r²SCAN+rVV10 gives AgMgGaSe$_3$ [Cm, #8] an incompressibility of 56 GPa. r2SCAN gives Cu$_3$TaTe$_3$Se [R3m, #160] an incompressibility of 35 GPa. r2SCAN gives Ti$_2$Mo$_2$CN$_3$ [P6$_3$/mmc, #194] an incompressibility of 329 GPa. r²SCAN+U predicts that TbCuO3 [Pnma] has an incompressibility of 188 GPa. r2SCAN gives Hf$_2$TiGeO$_8$ [I$\bar{4}$2m, #121] an incompressibility of 241 GPa. r2SCAN gives Au3ScO6 [P-1] an incompressibility of 119 GPa. r²SCAN+U gives orthorhombic stannous tungstate an incompressibility of 84 GPa. In the lab, SnWO4 (Pnna) shows a bulk modulus of 73.6 GPa (synchrotron powder XRD in a diamond-anvil cell). r2SCAN predicts that CuGeSiBAs$_4$ [I$\bar{4}$, #82] has an incompressibility of 90 GPa. r²SCAN+U gives CaCr3O4 [Pm-3n] an incompressibility of 160 GPa. r2SCAN predicts that Fe2Al2SiTe2 [R-3m] has an incompressibility of 34 GPa. r2SCAN gives SnSe [P213] an incompressibility of 8 GPa. Experiment gives SnSe (alpha-SnSe, GeS type, orthorhombic Pnma) a bulk modulus of 31.1 GPa (synchrotron powder XRD in DAC). r²SCAN+U gives Lu$_2$Mn$_2$O$_7$ [Fd$\bar{3}$m, #227] an incompressibility of 216 GPa. r2SCAN predicts that BaLaC$_4$ [I4$_1$/amd, #141] has an incompressibility of 67 GPa. r2SCAN gives Ti3P-type Nb$_3$Si an incompressibility of 190 GPa. r2SCAN predicts that Si$_2$As$_2$O$_7$ [C2, #5] has an incompressibility of 16 GPa. r²SCAN+U gives MgV$_2$O$_4$ [I4$_1$/a, #88] an incompressibility of 177 GPa. r2SCAN gives TaNb$_2$VIr$_4$Ge$_4$ [Pmm2, #25] an incompressibility of 207 GPa. r2SCAN predicts that Li$_2$BaW$_2$O$_8$ [C2/c, #15] has an incompressibility of 35 GPa. r2SCAN predicts that ScTiTe2 [P-3m1] has an incompressibility of 63 GPa. r2SCAN gives KGeNbO$_5$ [Pna2$_1$, #33] an incompressibility of 64 GPa. r²SCAN+U predicts that FeB$_2$P$_3$O$_{12}$ [C2, #5] has an incompressibility of 70 GPa. r²SCAN+U predicts that lithium metatitanate [C2/c, #15] has an incompressibility of 134 GPa. r2SCAN predicts that CsIrTaO$_6$ [Imma, #74] has an incompressibility of 122 GPa. r²SCAN+rVV10 predicts that MgCd$_2$As$_2$ [P$\bar{3}$m1, #164] has an incompressibility of 62 GPa.